First-principles data

Crystal & Space group & System & observed & Method & Volume per atom [A^3/atom] \\
\hline
trigonal SnSi5 & P3m1 & - & - & SevenNet-l3i5 (machine-learned potential) & 22.7 \\
hexagonal BiP (bismuth monophosphide) & P6_3mc & - & - & GGA-PBEsol & 30.4 \\
LaSi2 & P4332 & - & - & r²SCAN & 22.2 \\
tetragonal LiLaTi2O6 & I-42m & under an applied pressure of 1.5 GPa & - & RPBE & 11.6 \\
Li2SnWO6 & R3 & - & - & GGA-PBE & 10.8 \\
W2SSeTe2 & P3m1 & -1.5% biaxial strain in the (0001) plane & - & r2SCAN+D3(BJ) & 21.7 \\
orthorhombic InAl5Sb2As4 & Pmm2 & - & - & SevenNet-l3i5 (machine-learned potential) & 26.8 \\
trigonal PbHg2STe2 & P3m1 & - & - & MACE-MPA-0 (machine-learned potential) & 36.8 \\
tetragonal FeB (iron monoboride) & I4_1/amd & - & FeB (Pnma): volume = 8.23 Å³/atom (300 K, diffraction) & rev-vdW-DF2 & 7.9 \\
monoclinic SnSi2 & C2/m & [001] axis strained uniaxially by -1% & - & GGA-PBEsol & 23.8 \\
trigonal WMoSSe3 & P3m1 & - & - & r2SCAN+rVV10 & 20.0 \\
monoclinic Si5C3 & Cm & ε_biax = -0.8% in the (001) plane & - & Tersoff (force field) & 12.3 \\
hexagonal Pd6GeSi2 & P-62m & - & - & LDA & 13.9 \\
HfTa2Ge6 & C222 & - & - & r²SCAN & 16.4 \\
monoclinic HgZn7Te8 & Pm & ε_biax = -1.5% in the (010) plane & - & PET-OMat-S+D3(BJ) (machine-learned potential) & 28.5 \\
monoclinic SmFe3Al9 & C2/m & - & - & GGA-PBE & 15.3 \\
Ta4Co7Cu & C2/m & - & - & GGA-PBEsol & 12.4 \\
monoclinic YInAlN3 & C2/m & - & - & vdW-DF2 & 13.0 \\
tetragonal Ba2ZrTiO6 & P4/mmm & - & - & GGA-PBEsol & 13.6 \\
orthorhombic AlTaO4 (aluminum orthotantalate) & Cmc2_1 & - & AlTaO4 (C2/m): volume = 11.73 Å³/atom (diffraction) & SevenNet-l3i5 (machine-learned potential) & 12.2 \\
tetragonal PdNi9Al2 & P4/mmm & ε_biax = -1% in the (001) plane & - & EAM (force field) & 12.0 \\
alpha-trimagnesium dibismuthide & P-3m1 & - & - & SevenNet-l3i5+D3(BJ) (machine-learned potential) & 27.5 \\
rhombohedral Ge2STe & R-3m & - & - & PET-OMat-S (machine-learned potential) & 23.4 \\
orthorhombic In2YAlN4 & Ama2 & - & - & PET-OMat-S+D3(BJ) (machine-learned potential) & 14.8 \\